HfZrTaN3 [P-3m1] by hybrid DFT (HSE06) => calculated E_gap 0.0 eV
YTlBr4 [Cmmm], under uniaxial strain of +1.5% in the [001] direction by HSE06@PBE => calculated E_gap 4.0 eV
KBiZr2O6 [I-42m], at p = 4.5 GPa by HSE06@PBE => calculated E_gap 3.7 eV
Y3Ga2Al3N8 [Pm], in the unit cell of In3Ga2Al3N8 by AM05 => calculated E_gap 2.0 eV
InP [R-3m] by PBE0 => calculated E_gap 1.9 eV [observed: InP (cubic (-43m), F-43m): band gap 1.35 eV]
WMoTe4 [P-6m2] by GW (G0W0@PBE) => calculated E_gap 1.0 eV
LaYAl2O6 [R32] by DFT (PBE) => calculated E_gap 4.5 eV
Ca3AuN [Pm-3m] by HSEsol => calculated E_gap 0.0 eV
OsTcO6 [P4/mmm], at p = 4 GPa by RPBE => calculated E_gap 0.0 eV
GaSe, sheet, -0.8% uniaxial strain along a shortest lattice vector by HSEsol => calculated E_gap 3.1 eV
MgCu3O4 [Amm2] by DFT (r2SCAN) => calculated E_gap 0.0 eV
NiCu3 [R-3m], (0001)-plane biaxial strain: +1% by DFT (PBEsol) => calculated E_gap 0.0 eV [observed: unstrained Cu0.75Ni0.25 (alloy, Fm-3m): band gap 0 eV (metallic, no gap)]
Ge2NCl, isolated sheet, under an in-plane biaxial strain of +1% by DFT (PBE) => calculated E_gap 0.7 eV
Nb2TiVO8 [Cm] by HSE06+D3(BJ)-ATM => calculated E_gap 0.0 eV
PtCoGeSi [P4mm] by DFT (PBEsol) => calculated E_gap 0.0 eV
YRu2P2 [I4/mmm], under uniaxial strain of +2% in the [001] direction, other dimensions fixed by r²SCAN+SOC => calculated E_gap 0.0 eV
TiSn2Se6 [C2/m], -1.5% uniaxial strain along [010] by PBE+D3(BJ) => calculated E_gap 0.0 eV
Ge4SSeTe2, isolated sheet by DFT (LDA) => calculated E_gap 0.4 eV
LaScO3 [P6_3/mmc], under uniaxial strain of +3% in the [0001] direction by hybrid DFT (HSE06) => calculated E_gap 4.9 eV [observed: unstrained LaScO3 (Pnma): band gap 6.0 eV (onset of optical conductivity)]
ScGaAl2P4 [P4/mmm], (001)-plane biaxial strain: +1% by MS2 => calculated E_gap 0.0 eV
rhombohedral BaTiO3, (0001)-plane biaxial strain: +4.5% by PBEsol0 => calculated E_gap 4.7 eV [observed: unstrained BaTiO3 (tetragonal, P4mm): band gap 3.3 eV]
Cd5ZnO6 [P-3m1], at p = 5 GPa by hybrid DFT (HSE06) (remark: doubtful: the step to a band edge, which was taken from another method's bands, may not hold here) => calculated E_gap 1.1 eV [observed: Cd5ZnO6 (alloy, Fm-3m): band gap 1.09 eV (film, ARPES)]
w-BN [P6_3mc] by GW (G0W0@PBEsol) => calculated E_gap 6.7 eV [observed: BN (hexagonal (α-BN), P63/mmc): band gap 6.0 eV (approximate)]
Tl2Ga2SeTe3 [Fmm2] by hybrid DFT (HSE06) (remark: doubtful: the k-points may have missed a band edge, or a crossing of bands) => calculated E_gap 0.7 eV
CdSiN2 [P3m1], at p = 10 GPa by HSE06+D3(BJ) => calculated E_gap 0.7 eV
Ge3Si3N8 [C2], under uniaxial strain of +2.4% in the [001] direction, other dimensions fixed by HSE03 => calculated E_gap 4.0 eV
NbW2S5Se, isolated sheet, uniaxial ε = -3% along the shortest lattice translation by GFN1-xTB (tight binding) => calculated E_gap 0.0 eV
tetragonal Nb4N3, at p = 4 GPa by DFT (PBEsol) => calculated E_gap 0.0 eV [observed: Nb4N3 (tetragonal, I4/mmm) at ambient pressure: band gap 0 eV (a metal, no gap)]
Zn2SnGeO6 [R3] by PBEsol0 => calculated E_gap 3.9 eV
tetragonal perovskite PbTiO3, (001)-plane biaxial strain: -1% by RPBE => calculated E_gap 1.8 eV
SnMgO2 [P2_1/m], (001)-plane biaxial strain: -1.5% by PBE0@PBE => calculated E_gap 3.2 eV
AgIn [P3m1], (0001)-plane biaxial strain: +1.6% by SCAN => calculated E_gap 0.0 eV